First-principles data

Crystal & Space group & System & Method & Result & expt. \\
\hline
C15 HfW2 & Fd-3m & - & DFT-PBEsol & density of states within about 0.4 eV of the Fermi energy 0.446 states/eV per atom & - \\
tin monoxide (SnO) & Pmn2$_1$ & freestanding sheet, N = 4 layers & HSE06@PBE & theoretical bandgap energy 2.31 eV & SnO (P4/nmm): optical gap 4.2 eV (nanostructure, 1 layer, electron energy-loss onset) \\